formula & symmetry & system & method & heat of formation [eV atom⁻¹] & experiment \\
\hline
CaHgCl$_{4}$ & P2$_{1}$/c & - & r²SCAN & -1.7 & - \\
Ca8Si19O40F12 & P1 & - & r²SCAN & -3.3 & - \\
Y$_{6}$PtI$_{10}$ & P$\bar{1}$ & - & r2SCAN+rVV10 & -1.5 & - \\
AgCu$_{2}$NbSe$_{4}$ & P$\bar{4}$2m & - & r²SCAN & -0.6 & - \\
K$_{2}$ScPb$_{6}$ & P$\bar{3}$m1 & - & r²SCAN & -0.2 & - \\
CsTl7 & R-3m & - & r²SCAN & 0.0 & - \\
ordered Cs$_{0.2}$Li$_{0.8}$Cl & Cmmm & - & r²SCAN & -2.1 & - \\
SrGa3 & Cmcm & - & r2SCAN+rVV10 & -0.5 & - \\
ordered Cd$_{0.5}$Zn$_{0.5}$Se$_{2}$C$_{2}$N$_{2}$ & I$\bar{4}$ & - & r²SCAN & 0.1 & - \\
CaGaSn & P6$_{3}$/mmc & - & GGA-PBEsol & -0.6 & - \\
MgCu2-type ZrFe$_{2}$ & - & - & GGA-PBE & -0.3 & formation enthalpy = -75 kJ/mol (298.15 K, value recommended from a review of earlier thermodynamic measurements) \\
SrSnSeS & I$\bar{4}$m2 & - & vdW-DF3-opt2 & -1.3 & - \\
YB6 & Pm-3m & - & GGA-PBEsol & -0.4 & - \\
YCo$_{4}$B$_{4}$ & P4$_{2}$/nmc & - & r²SCAN & -0.4 & - \\
CuGaSi2As4 & Pc & - & r²SCAN & -0.2 & - \\
SnGeI4 & Pmm2 & - & rev-vdW-DF2 & -0.4 & - \\
Sc$_{4}$Ge$_{2}$C & I4/mmm & - & r²SCAN & -0.9 & - \\
AgBr4 & R-3m & - & vdW-DF3-opt2 & -0.1 & - \\
h-ZrRuP & P-62m & - & r²SCAN & -1.2 & - \\
calcium gallium sulfide & Cccm & - & r²SCAN & -1.3 & - \\
lithium tetrahydridoborate & F$\bar{4}$3m & - & r²SCAN & -0.3 & LiBH4 (Pnma): formation enthalpy = -45.6 kcal/mol (298 K) \\
SrMg$_{2}$Cd & Cmcm & - & r²SCAN & -0.2 & - \\
CsBi$_{4}$F$_{13}$ & I$\bar{4}$ & - & r²SCAN & -2.7 & - \\
TlSe$_{3}$Cl & P2 & - & r2SCAN+rVV10 & -0.4 & - \\
Li$_{2}$MgIn & Fm$\bar{3}$m & - & r²SCAN & -0.3 & - \\
Cs$_{2}$K$_{2}$CdP$_{2}$ & R$\bar{3}$m & - & r2SCAN+rVV10 & -0.4 & - \\
calcium carbonate & P$\bar{1}$ & - & r²SCAN & -2.4 & CaCO3 (R-3c): formation enthalpy = -1207.6 kJ/mol (298 K) \\
Pb(HCO2)2 & Imm2 & - & r²SCAN & -1.0 & - \\
NaLi$_{2}$Pd$_{4}$H & I4mm & - & r²SCAN & -0.2 & - \\
LiScRuSn & F$\bar{4}$3m & - & GGA-PBE & -0.5 & - \\
LiBiS$_{2}$ & P4/nmm & - & r2SCAN+rVV10 & -0.8 & - \\
hexagonal barium metatitanate & P6$_{3}$/mmc & spin-unpolarized & r2SCAN+rVV10 & -3.5 & BaTiO3 (P4mm): formation enthalpy = -1659.8 kJ/mol (298 K) \\